Formula & Symmetry & System & measured & Method & Remark & Result \\
\hline
1T-platinum disulphide & - & [1-100]–[0001] shear strain: +2.25% & - & rev-vdW-DF2 & - & ΔE vs. the undeformed cell 1.011 meV atom⁻¹; shear stress component 0.779 GPa \\
Ca2Os2Si2C & C2/m & - & - & r2SCAN+SOC & - & volume 17.4 Å^3/atom \\
Ta₃N₂S & No. 194 & - & - & MACE-MPA-0 (machine-learned potential) & without LO-TO splitting & top zone-centre optical mode 407 cm^-1 \\
Mg₅ZnO₆ & No. 155 & ε_biax = +1% in the (0001) plane, all other strains zero & - & r2SCAN meta-GGA & - & theoretical bandgap 3.28 eV \\
CaFeOS & No. 36 & - & CaFeOS (P63mc): volume 17.29 Å³/atom (293 K, diffraction) & MACE-MPA-0 (machine-learned potential) & doubtful: it relaxed to a cell whose proportions differ from the given one's by over 8% & volume 18.2 Å^3/atom \\
Sc₃AlN₄ & No. 221 & ε_biax = +4.5% in the (001) plane, all other strains zero & - & HSE06 hybrid DFT & - & theoretical bandgap 1.52 eV \\
TaIrRhAl & I-4m2 & - & - & DFT (PBEsol) & - & bulk resistivity × MFP, directional mean 24.18 10⁻¹⁶ Ω m²; bulk resistivity × MFP, basal plane 39.23 10⁻¹⁶ Ω m²; c-axis resistivity scaling figure of merit (ρ_0λ) 13.68 10⁻¹⁶ Ω m²; polycrystalline Poisson's ratio ν (Hill average) 0.341; longitudinal wave velocity of the polycrystalline aggregate 5.167 km/s; polycrystalline transverse sound velocity 2.539 km/s \\
Li₂ZnSiSe₂S₂ & No. 5 & - & - & r2SCAN meta-GGA & - & polycrystalline transverse sound velocity 2.558 km/s; elastic Debye temperature θ_D 308.1 K \\
SrMgAu₂Zn₂ & No. 164 & - & - & r2SCAN+SOC & - & electronic density of states near the Fermi level (within about 0.2 eV) 0.374 states/eV per atom \\
Cd₂Zn₂SeTe₃ & No. 115 & - & - & HSE06 hybrid DFT & - & enthalpy of formation -0.63 eV per atom \\
AgCu₂Bi & No. 59 & - & - & PET-OMat-S (machine-learned potential) & - & lowest Γ-point phonon frequency excluding acoustic modes (imaginary reported as negative) 59.94 cm^-1 \\
plumbous chloride (PbCl₂) & No. 11 & ε_biax = +1% in the (100) plane & unstrained PbCl2 (Pnma): volume 25.91 Å³/atom (diffraction) & HSE06 hybrid DFT & - & volume 30.7 Å^3/atom \\